Simulation summary

CuGeRh2 (Fm-3m), neutral vacant germanium site (Va_Ge), 32-atom host supercell
functional: HSE06 hybrid DFT
electronic DOS in a window of about ±0.4 eV centered on the Fermi energy: 0.403 states/eV per atom

AlPt3 (I4/mcm), tungsten-for-platinum substitution (W_Pt) (site 1 of 2), on 1 of 24 sublattice sites
functional: rMS-RPBEl
remark: doubtful
electronic DOS in a window of about ±0.4 eV centered on the Fermi energy: 0.520 states/eV per atom

N2Te3Y4 (C2/m), (010)-oriented surface, thickness t = 6.1 Å
functional: r2SCAN meta-GGA
conduction band minimum below the vacuum level: 3.22 eV

IrNiPt2Sc2 (C2/m)
functional: r2SCAN meta-GGA
mass density: 12.58 g/cm^3
mean nearest-neighbour distance: 2.625 Å
a: 8.471 Å
b-axis lattice constant: 5.287 Å
c-axis length: 5.033 Å
conventional unit cell angle β: 121.1 degrees

MgMn2O8 (P-3m1), sheet, 3 layers
functional: LDA+U
remark: doubtful
effective mass of electrons: 3.63 m0

InAlN2 (Pmn21), neutral N vacancy (site 2 of 4), 32-atom cell
functional: r2SCAN+D4
remark: doubtful
net spin magnetic moment per cell: 0.933 μB

SbInSeTe2 (R3m), sheet, 1 layer
functional: PBEsol+D3(BJ)
remark: doubtful
conduction band minimum below the vacuum level: 4.14 eV

Ca2Cu4Ge3Pt (C222)
functional: BEEF-vdW
electronic DOS in a window of about ±0.4 eV centered on the Fermi energy: 0.413 states/eV per atom

AlTi2 (P6_3/mmc), (10-10)-oriented surface, thickness t = 11.7 Å
functional: HSE06 hybrid DFT
vacuum work function: 3.97 eV

Ag5Pt7 (Pmm2)
functional: r2SCAN meta-GGA
a: 2.790 Å
b-axis lattice constant: 8.458 Å
c-axis length: 8.108 Å

ordered CdS0.4Se0.6 (C2), (100)-oriented surface, thickness t = 18.9 Å
functional: HSE06 hybrid DFT
calculated lowest direct band-gap energy E_dir: 1.562 eV

Al3MnNi2 (P4/mmm), (110)-oriented surface, thickness t = 7.9 Å
functional: r2SCAN meta-GGA
remark: doubtful: it includes the strain energy of another functional's geometry
surface formation energy: 1.70 J/m2

Ba3MnN3 (P6_3/m)
functional: r2SCAN+rVV10
remark: doubtful: it includes the strain energy of another functional's geometry
formation energy from the elements: -0.89 eV per atom

BiInTi6 (Amm2)
functional: DFT (PBEsol)
electronic DOS in a window of about ±0.4 eV centered on the Fermi energy: 1.285 states/eV per atom

C6Hf3NbTa2 (P-3m1), neutral tantalum-on-hafnium antisite (Ta_Hf) (site 2 of 2), 36-atom host supercell
functional: DFT (PBEsol)
electronic DOS in a window of about ±0.4 eV centered on the Fermi energy: 0.278 states/eV per atom

ordered AgGaS0.5Te1.5 (C2), neutral vacant silver site (Va_Ag), 32-atom host supercell
functional: r2SCAN meta-GGA
mean outward relaxation of the nearest neighbours around the defect: -0.167 Å
largest displacement of a host atom: 0.239 Å

Pb3Sn2Se2Te3 (C2/m)
functional: rSCAN
remark: doubtful: it includes the strain energy of another functional's geometry
formation energy from the elements: -0.47 eV per atom

KO2Sc (P6_3/mmc), (11-20)-oriented surface, thickness t = 6.4 Å
functional: MACE-MPA-0 (machine-learned potential)
surface formation energy: 0.76 J/m2

Al4CoPt2 (R-3m), (10-11)-oriented surface, thickness t = 10.7 Å
functional: DFT (PBEsol)
surface formation energy: 1.98 J/m2

In3GaAlSb5 (Imm2)
functional: r2SCAN+SOC
remark: doubtful: it includes the strain energy of another functional's geometry
formation energy from the elements: -0.23 eV per atom

IrSb2 (P2_1/c), (001)-oriented surface, thickness t = 12.2 Å
functional: SCAN
calculated band-gap energy: 0.00 eV
experiment: bulk IrSb2 (P21/c): band gap 0.98 eV (polycrystal, from high-temperature transport measurements)

monoclinic tungsten diphosphide, tin-for-phosphorus substitution (Sn_P) (8-fold site), on 1 of 24 sublattice sites
functional: r2SCAN meta-GGA
substitution energy: 1.76 eV

MgYCuP2 (P3m1), (11-20) surface, 16.0 Å film
functional: HSE06 hybrid DFT
calculated lowest direct band-gap energy E_dir: 1.575 eV

CuIrMg2O6 (R3), neutral vacant magnesium site (Va_Mg) (site 1 of 2), 40-atom simulation cell, with respect to the elemental phases
functional: DFT (PBEsol)
formation energy E_f: 6.37 eV